Simulation summary

rock-salt LiCl, (001)-oriented surface, t_film = 5.1 Å
functional: HSEsol
electron affinity χ: 1.10 eV

SrBaH4 (P4/mmm), (101) surface, 7.1 Å film
functional: DFT-PBE
electron affinity χ: 2.26 eV

InB3P2Sb2 (R3m), (11-20) surface, 7.4 Å film
functional: HSE03
electron affinity χ: 4.21 eV

ZrCaS3 (Pnma), (010)-oriented surface, t_film = 5.5 Å
functional: DFT-PBEsol
electron affinity χ: 4.39 eV

Na2TaNbO6 (R-3), (11-20) surface, 5.5 Å film
functional: DFT-PBEsol
electron affinity χ: 2.56 eV

1T-HfSe2, freestanding sheet, number of layers: 4
functional: r2SCAN+rVV10
electron affinity χ: 5.12 eV

Ga2O3, thin film exposing the (0001) face, ca. 9 Å thick, outermost gallium exchanged for aluminum
functional: DFT-PBE
electron affinity χ: 3.67 eV

ZnGeN2 (P3m1), (11-20)-oriented surface, t_film = 8.0 Å
functional: DFT-PBE
electron affinity χ: 5.14 eV

ordered HfSe0.75S0.25Te, freestanding sheet
functional: DFT-HSE06
remark: doubtful: the step to a band edge, which was taken from another method's bands, may not hold here
electron affinity χ: 4.72 eV

SnBiSbS4 (R3m), sheet, 2 layers
functional: r2SCAN+rVV10
remark: doubtful
electron affinity χ: 5.31 eV

ordered In0.5Ga0.5Se (R3m), freestanding sheet, number of layers: 4
functional: PBE+D3(BJ)
remark: doubtful
electron affinity χ: 4.40 eV

CdI2 (R3m), freestanding sheet, number of layers: 2
functional: HSE06+D3(BJ)
electron affinity χ: 3.64 eV

ordered Cd0.5Zn0.5S (R3m), (11-20)-oriented surface, t_film = 7.9 Å
functional: vdW-DF-cx
electron affinity χ: 4.10 eV

WTaN2 (P3m1), (11-20)-oriented surface, t_film = 6.1 Å
functional: DFT-PBEsol
electron affinity χ: 3.93 eV

PtSnS4 (P2/m), freestanding sheet, number of layers: 2
functional: vdW-DF-cx
electron affinity χ: 4.97 eV

ordered Hg0.5Zn0.5S0.5Se0.5 (R3m), (11-20)-oriented surface, t_film = 12.2 Å
functional: DFT-PBEsol
electron affinity χ: 4.72 eV

InScYN3, thin film exposing the (110) face, ca. 10 Å thick, outermost yttrium exchanged for lanthanum
functional: LAK
electron affinity χ: 2.21 eV

In2AlP2As (Cm), (010) surface, 10.3 Å film
functional: PBE0@PBE
electron affinity χ: 3.64 eV

3R-MoTe2 (R3m), freestanding sheet, number of layers: 2
functional: DFT (LDA)
remark: doubtful
electron affinity χ: 4.04 eV
experiment: MoTe2 (P63/mmc): electron affinity 4.14 eV (film, 5.6 nm, UPS valence edge combined with the Tauc gap)

ScSbSeSTe, freestanding sheet
functional: DFT (LDA)
remark: doubtful
electron affinity χ: 5.06 eV

zircon-type VLuO4, (110)-oriented surface, t_film = 7.5 Å
functional: DFT-PBE
electron affinity χ: 4.92 eV

ordered Mg0.5Zn0.5O (P4/mmm), (110)-oriented surface, t_film = 8.5 Å
functional: r2SCAN+D4
electron affinity χ: 2.71 eV

InBP2 (P3m1), (11-20)-oriented surface, t_film = 7.2 Å
functional: DFT-PBE
electron affinity χ: 4.24 eV

GaS (R3m), sheet, 2 layers
functional: DFT (LDA)
electron affinity χ: 4.17 eV

AlIn2Sb2As (P3m1), (11-20)-oriented surface, t_film = 8.9 Å
functional: HSE03
electron affinity χ: 3.80 eV

ordered In0.8Al0.2P (I-4), (100)-oriented surface, t_film = 18.5 Å
functional: DFT-PBE
electron affinity χ: 3.38 eV

Ga2InScO6 (P-3m1), (10-10)-oriented surface, t_film = 5.7 Å
functional: DFT-PBEsol
electron affinity χ: 4.61 eV

ordered Ge0.25Si0.75 (P3m1), (11-20)-oriented surface, 3.9 Å film with H-terminated surfaces
functional: DFT-PBEsol
electron affinity χ: 2.72 eV

MgCaH4 (P21/m), (100)-oriented surface, t_film = 5.8 Å
functional: HSE06+D3(BJ)
electron affinity χ: 2.52 eV

InGaPSb (R3m), (11-20) surface, 6.4 Å film
functional: DFT (LDA)
electron affinity χ: 4.81 eV

SnO (Pmn21), freestanding sheet, number of layers: 4
functional: PBEsol+D3(BJ)
electron affinity χ: 3.42 eV
experiment: SnO (P4/nmm): electron affinity 3.8 eV (printed film about 4 nm thick, UPS)

TiO2, thin film exposing the (001) face, with a thickness of about 9 Å
functional: DFT-PBEsol
electron affinity χ: 4.03 eV